Au2Ag6Sb, (010) film, about 13 Å thick (on the ordered crystal's own axes)
functional: DFT-PBEsol
work function: 4.26 eV

Na<sub>2</sub>CdSTe(11-20) surface (space group P3m1), 11.4 Å film
functional: DFT-HSE06
mean distance to the nearest neighbour: 2.679 Å
distance between the film's outermost nuclei: 9.775 Å
shortest distance between two atoms: 2.443 Å

Ca<sub>2</sub>SiO<sub>4</sub> (space group C2/c)
functional: DFT-HSE06
volume: 13.6 Å³ per atom
experimental value: Ca2SiO4 (P21/c): volume 12.24 Å³/atom (diffraction)

Sc4CSe3 (space group Cmmm)
functional: DFT-PBEsol
volume: 17.8 Å³ per atom

C11b Ti<sub>2</sub>Pd, substitutional vanadium impurity at the titanium site, 5.56% V
functional: r2SCAN-L
remark: doubtful: the average over energy may be far from the value at the Fermi level itself, and can even change the other way
density of states within about 0.4 eV of the Fermi level: 0.815 states/eV per atom

Ni<sub>2</sub>AuCu<sub>8</sub>, (001)-oriented slab, about 11 Å thick (on the ordered crystal's own axes), with Pt for the outermost Cu
functional: DFT-HSE06
work function: 4.66 eV

Ti<sub>4</sub>Fe<sub>2</sub>As<sub>3</sub> (space group Amm2)
functional: DFT (LDA)
density of states within about 0.2 eV of the Fermi level: 0.852 states/eV per atom
spin polarisation near the Fermi level: -24.52 %
largest spin moment on one atom: 1.750 μB

Pd<sub>2</sub>InF<sub>8</sub> (space group C2/m), substitutional chlorine impurity at the fluorine site (Cl<sub>F</sub>) (site 3 of 3), 1 in 24
functional: DFT-PBEsol
density of states within about 0.4 eV of the Fermi level: 0.290 states/eV per atom

YCoSn (space group Pnma), substitutional platinum impurity at the cobalt site (Pt<sub>Co</sub>), 1 in 8
functional: DFT-PBEsol
remark: doubtful
substitution energy: -1.52 eV

TaCo<sub>2</sub>Al<sub>5</sub> (space group I4/mmm)
functional: DFT-HSE06
density of states within about 0.2 eV of the Fermi level: 0.097 states/eV per atom

Cu<sub>2</sub>ZnO<sub>4</sub> (space group R3m), substitutional gold impurity at the zinc site (Au<sub>Zn</sub>) (6-fold site), 1 in 4
functional: DFT-r2SCAN
remark: doubtful
substitution energy: 3.72 eV

NaLiTe (space group P4/nmm)
functional: evGW0@r2SCAN
calculated band gap: 3.91 eV

Hf<sub>4</sub>S<sub>5</sub>Se<sub>2</sub>Te (space group Cm), neutral sulfur vacancy defect (Vac<sub>S</sub>) (site 2 of 5), 24-atom cell
functional: rVV10
density of states within about 0.4 eV of the Fermi level: 0.342 states/eV per atom

InAl8 (space group I4/mmm), (001) surface, 4.0 Å film
functional: vdW-DF2
calculated band gap: 0.00 eV

GdRuSi(100) surface (space group P4/nmm), 10.4 Å film
functional: DFT-PBEsol
mean distance to the nearest neighbour: 2.550 Å
distance between the film's outermost nuclei: 8.536 Å
shortest distance between two atoms: 2.383 Å

W<sub>2</sub>Si<sub>3</sub>C<sub>5</sub> (space group Imm2)
functional: DFT-PBEsol
energy of formation: 0.35 eV per atom

Ca2In2S5 (space group P-3m1)
functional: HSE06+D3
calculated smallest direct gap: 1.714 eV
hole mass (harmonic mean over directions): 0.723 m_e

YRu2Zn2C (space group P4/mmm), Cl substituting for C, 1 in 4
functional: DFT-r2SCAN
substitution energy: 0.79 eV

SbAt<sub>3</sub> (space group R-3)
functional: optB88-vdW
lowest optical phonon at the zone centre (negative if imaginary): 26.66 cm⁻¹

Mn<sub>2</sub>FeAs (space group F-43m)
functional: PET-OMat-S (machine-learned potential)
shear modulus (Hill average): 73.69 GPa
Young's modulus (Hill average): 195.3 GPa
elastic constant C11: 257.7 GPa
elastic constant C12: 151.0 GPa
elastic constant C44: 91.47 GPa
Poisson's ratio (Hill average): 0.326

Ti<sub>4</sub>C<sub>3</sub>Bi (space group R-3m)
functional: MACE-MPA-0 (machine-learned potential)
remark: doubtful: the cell is unstable against strain in DFT
elastic constant C44: 87.29 GPa
Poisson's ratio (Hill average): 0.272
longitudinal speed of sound in a polycrystal: 7.119 km/s
transverse speed of sound in a polycrystal: 3.983 km/s
elastic Debye temperature: 560.0 K

Mg6CdZnO8 (space group C2/m), neutral O vacancy (site 2 of 4), 32-atom cell, from the pure elements
functional: DFT-HSE06
defect formation energy: 4.65 eV

Tl<sub>3</sub>NbO<sub>4</sub> (space group Imm2), substitutional mercury impurity at the thallium site (Hg<sub>Tl</sub>) (3-fold site), 1 in 12
functional: HISS
remark: doubtful
calculated widest gap near the Fermi level: 1.687 eV

K<sub>5</sub>CuSb<sub>2</sub>(10-10) surface (space group R-3m), 6.8 Å film
functional: DFT-PBEsol
work function: 2.62 eV

HgCoC4N4Se4 (space group P1)
functional: r2SCAN+rVV10
largest spin moment on one atom: 2.478 μB

Hf2Zn (space group I4/mmm), (100) surface, 8.0 Å film
functional: DFT-r2SCAN
work function: 3.61 eV

Fe<sub>9</sub>AlGa<sub>2</sub> (space group P-3m1)
functional: DFT-PBEsol
density of states within about 0.4 eV of the Fermi level: 0.700 states/eV per atom
spin polarisation near the Fermi level: -15.68 %
shear modulus (Hill average): 64.89 GPa
Young's modulus (Hill average): 174.4 GPa
highest zone-centre vibration of the computed cell: 375.6 cm⁻¹
largest spin moment on one atom: 2.336 μB

Ta<sub>3</sub>Ru<sub>4</sub>Al(110) surface (space group P4/mmm), 10.8 Å film
functional: MACE-MPA-0 (machine-learned potential)
surface energy: 2.06 J/m²

Hf2MoZn2 (space group Cmmm), (100) surface, 3.6 Å film
functional: DFT-PBEsol
work function: 3.59 eV

Yb<sub>2</sub>Co<sub>3</sub>NiSi<sub>4</sub> (space group C222)
functional: TM
density of states within about 0.4 eV of the Fermi level: 0.505 states/eV per atom

Cu<sub>4</sub>Al<sub>3</sub> (space group R3)
functional: r2SCAN+SOC
volume: 12.8 Å³ per atom

Li<sub>2</sub>CdGeSe<sub>3</sub>Te (space group Cm)
functional: DFT-HSE06
calculated band gap: 2.00 eV